## MnPtF4 in I4/mcm
PBE+U results
largest atomic spin magnetic moment: 4.700 Bohr magnetons

## NiBr2 in R-3m
vdW-DF-C09 results
largest atomic spin magnetic moment: 1.356 Bohr magnetons
observed: ordered moment 2 μB (for Ni)